## trigonal ordered Mg0.5Cd0.25Zn0.25S (P3m1), +2.4% isotropic strain within the (0001) plane
LDA results
calculated smallest valence-to-conduction band gap at the same k-point: 1.687 eV

## tetragonal MgSn3O4 (P4mm), under 0.5 GPa
revTPSS results
calculated smallest valence-to-conduction band gap at the same k-point: 1.704 eV

## Mg2SnSe4 (Fd-3m), +0.8% biaxial strain in the (001) plane
HSE06 results
calculated smallest valence-to-conduction band gap at the same k-point: 0.478 eV
energy relative to the unstrained structure: 0.680 meV/atom
mean in-plane stress (negative in compression): 0.577 GPa

## trigonal ordered Si0.5Ge0.5C (P3m1), under 4 GPa
GFN1-xTB (tight binding) results
calculated smallest valence-to-conduction band gap at the same k-point: 3.384 eV

## monoclinic Pb3Sn2HgS6 (C2/m)
MGGAC results
calculated smallest valence-to-conduction band gap at the same k-point: 0.310 eV

## zircon-type BiVO4
PBEsol results
calculated smallest valence-to-conduction band gap at the same k-point: 2.503 eV

## PbBF5 (Pmn21)
HSE06 results
calculated smallest valence-to-conduction band gap at the same k-point: 7.169 eV
median optical transition energy: 11.20 eV

## Li2BaSiO4 (I-42m), +2% biaxial strain in the (100) plane, other dimensions held
evGW@r2SCAN results
calculated smallest valence-to-conduction band gap at the same k-point: 7.761 eV
median optical transition energy: 14.10 eV

## trigonal Li14P2N6O3 (P-3), -2.4% isotropic strain within the (0001) plane
HSE06@PBE results
calculated smallest valence-to-conduction band gap at the same k-point: 5.336 eV

## monoclinic C7H8Te (P2_1)
PBEsol+D3(BJ) results
calculated smallest valence-to-conduction band gap at the same k-point: 2.557 eV

## tetragonal GaAsS4 (I-4), cell parameters taken from InAsS4
HSE06 results
calculated smallest valence-to-conduction band gap at the same k-point: 3.375 eV
G_VRH: 12.74 GPa
E_Hill: 29.30 GPa
stiffness matrix element C11: 28.98 GPa
stiffness matrix element C12: -3.39 GPa
stiffness matrix element C13: 12.55 GPa

## cubic SiCl4 (I-43m), under 2 GPa
QSGW results
calculated smallest valence-to-conduction band gap at the same k-point: 10.24 eV

## orthorhombic perovskite YScO3, +1.5% axial strain in the [100] direction
WC results
calculated smallest valence-to-conduction band gap at the same k-point: 4.389 eV

## phenanthrene (C14H10)
HSE06+D3(BJ) results
calculated smallest valence-to-conduction band gap at the same k-point: 3.645 eV

## hexagonal BaHSeI (P6_3mc)
PBEsol results
calculated smallest valence-to-conduction band gap at the same k-point: 3.259 eV

## LaAlSe2 (Cm), at 1.5 GPa
GW (G0W0 from r2SCAN) results
remark: doubtful
calculated smallest valence-to-conduction band gap at the same k-point: 1.722 eV

## monoclinic Cu2GeS3, [001]–[010] shear strain: +3.38%
r2SCAN0 results
calculated smallest valence-to-conduction band gap at the same k-point: 2.248 eV
measured: unstrained Cu2GeS3 (Cc): band gap = 1.59 eV (exciton photoluminescence)

## monoclinic PdSnSe4 (C2/m), initially P-1
HSE06 results
calculated smallest valence-to-conduction band gap at the same k-point: 0.905 eV

## triclinic C4H8N10O8 (P-1), +1.5% isotropic strain within the (001) plane
DD-r2SCANH results
calculated smallest valence-to-conduction band gap at the same k-point: 5.472 eV

## WS2F2 (Cmcm)
HSE06 results
calculated smallest valence-to-conduction band gap at the same k-point: 2.184 eV

## ZnZrF6 (R-3)
PBE0 results
calculated smallest valence-to-conduction band gap at the same k-point: 9.556 eV

## SiGeO4 (I-4)
GW (G0W0 from HSE06) results
calculated smallest valence-to-conduction band gap at the same k-point: 8.850 eV
median optical transition energy: 16.29 eV

## rhombohedral ordered In0.4Al0.6As0.2P0.8 (R3m)
optB86b-vdW results
calculated smallest valence-to-conduction band gap at the same k-point: 1.089 eV

## rhombohedral LaH2I (R-3m)
r2SCAN+D3(BJ) results
calculated smallest valence-to-conduction band gap at the same k-point: 2.999 eV